formula; symmetry; system; method; remark; result; lab value
GeSbTe3; R3m; (0001) in-plane biaxial strain of +4.5%, no out-of-plane cell relaxation; rev-vdW-DF2; -; "density of states within about 0.2 eV of the Fermi level 0.762 states/eV per atom; mean in-plane stress, positive in tension 3.244 GPa"; -
CrNiSn; F-43m; -; DFT-PBEsol; not the ground state; "density of states within about 0.2 eV of the Fermi level 1.136 states/eV per atom; mean Fermi velocity 1.229 10⁵ m/s; spin polarisation near the Fermi level 68.69 %; shear modulus (Hill average) 46.12 GPa; Young's modulus (Hill average) 122.4 GPa; elastic constant C11 181.1 GPa"; -
Ti2NbSe3Te3; P3m1; -; DFT (LDA); -; calculated band gap 0.0 eV; -
Ag2InGaGeO6; C2; -; LAK; -; median energy of the optical transitions 8.167 eV; -
Al5SiTe4; I4/m; -; PET-OMat-S (machine-learned potential); -; volume 24 Å³/atom; -
K3BAs2; C2/c; -; DFT-r2SCAN; doubtful; mean electron effective mass 0.62 m_e; -
MoNi3; Pmmn; -; DFT (LDA); -; volume 11 Å³/atom; volume 11.90 Å³/atom (diffraction)
Ca4Ag3Ge; R-3m; -; SevenNet-l3i5 (machine-learned potential); without LO-TO splitting; highest zone-center phonon frequency 172 cm-1; -
nickel monosilicide (NiSi); C2/m; -; DFT-PBEsol; -; bulk modulus 194 GPa; NiSi (Pnma): bulk modulus 165 GPa (powder, 300 K, synchrotron X-ray diffraction in a diamond anvil cell)
ZnSc2GeN4; I-42m; with the lattice vectors of ZnGa2GeN4; PET-OMat-S (machine-learned potential); -; "shear modulus (Hill average) 36.20 GPa; Young's modulus (Hill average) 103.1 GPa; elastic constant C11 256.6 GPa; elastic constant C12 218.5 GPa; elastic constant C13 208.0 GPa; elastic constant C33 260.2 GPa"; -
C6H12Te2; P-1; -; HSE06+D3; -; "calculated smallest direct gap 2.080 eV; hole mass (harmonic mean over directions) 2.420 m_e"; -
YCr4C4; I4/m; -; DFT-PBEsol; -; "lattice constant a 7.726 Å; lattice constant c 3.157 Å; density 6.078 g/cm³; mean distance to the nearest neighbour 1.967 Å"; -